Calculated properties

Au4SeS [R-3m] by DFT-r2SCAN (remark: doubtful: it relaxed to a cell whose proportions differ from the given one's by over 8%) -> density of states within about 0.4 eV of the Fermi level 0.512 states/eV per atom
monoclinic Al3B3N5P [Cm] by r2SCAN+rVV10 -> calculated band gap 1.45 eV
COTe [R3m], +2% uniaxial strain along [11-20] by vdW-DF-cx -> energy relative to the unstrained cell 0.046 meV/atom, uniaxial stress, positive in tension 0.136 GPa
Sc4PtAu2Ga [R-3m] by PET-OMat-S (machine-learned potential) -> volume 19.2 Å³/atom
tetragonal CoNi3Al2 [P4mm] by DFT-PBEsol -> energy of formation -0.38 eV/atom
trigonal Ga3B5N7P [P3m1] by SevenNet-0 (machine-learned potential) -> volume 8.7 Å³/atom
LaAg3O4 [Pm-3n] by SevenNet-0 (machine-learned potential) -> volume 14.6 Å³/atom
orthoenstatite-type magnesium metagermanate, -2.25% isotropic strain within the (001) plane by DFT-HSE06 -> volume 11.0 Å³/atom; vs experiment: unstrained MgGeO3 (C2/c): volume = 10.88 Å³/atom (293 K, diffraction)
hexagonal Hf3Zr3NiSb2 [P-62m] by DFT-r2SCAN -> density of states within about 0.2 eV of the Fermi level 0.617 states/eV per atom
tetragonal Pd8Mn [I4/mmm] by DFT-r2SCAN -> elastic constant C13 150.0 GPa, elastic constant C33 219.0 GPa, elastic constant C44 92.11 GPa, largest spin moment on one atom 4.264 μB, Poisson's ratio (Hill average) 0.339, longitudinal speed of sound in a polycrystal 4.793 km/s
orthorhombic Mg2STe [Pmc2_1] by DFT-HSE06 -> calculated band gap 2.97 eV
MgCrRh4Ga2 [P4/mmm] by DFT-PBEsol -> calculated band gap 0.00 eV
Ba3GeO4 [P4/mmm] by DFT-r2SCAN -> mean electron mass 0.32 m_e
monoclinic VSn2Se6 [C2/m], +1% [010] uniaxial strain by rev-vdW-DF2 -> volume 24.1 Å³/atom
BaMgIn3 [I-4m2], at 3 GPa by HSEsol -> density of states within about 0.2 eV of the Fermi level 0.247 states/eV per atom
monoclinic InGaAl4Se6 [Cm] by r2SCAN+D3(BJ) -> volume 25.9 Å³/atom
orthorhombic Cd4LaZn [Pmma] by PET-OMAD-S (machine-learned potential) -> energy of formation -0.20 eV/atom
orthorhombic PbSnSeTe [Pmm2], +2.4% isotropic strain within the (001) plane by PET-MAD-S 1.6 (machine-learned potential) -> volume 32.5 Å³/atom
Bi4SeSTe4 [C2/m], C2/m order with 67% unlike pairs by r2SCAN+D3(BJ) -> calculated band gap 0.73 eV
MnRuSe2 [P-4m2] by rev-vdW-DF2 -> orbital moment of the most magnetic element 0.040 μB
rhombohedral Ge6SnSe8 [R-3], [1-100]–[0001] shear strain: +2.4% by r2SCAN+rVV10 -> energy relative to the unstrained cell 0.279 meV/atom, shear stress 0.146 GPa
tetragonal CaCoCuSi2 [I-4m2] by SevenNet-0 (machine-learned potential) -> elastic constant C44 44.16 GPa, Poisson's ratio (Hill average) 0.333, longitudinal speed of sound in a polycrystal 5.868 km/s, transverse speed of sound in a polycrystal 2.936 km/s, elastic Debye temperature 392.1 K
rhombohedral TiHfN2 [R-3m], 8 GPa by PBEsol+DMFT -> largest lasting moment of a d shell in the paramagnet 0.114 μB, largest instantaneous moment of a d shell 1.448 μB, mass enhancement of the quasiparticles 1.158
cubic LaAuO3 [Pm-3m] by vdW-DF-cx -> Poisson's ratio (Hill average) 0.393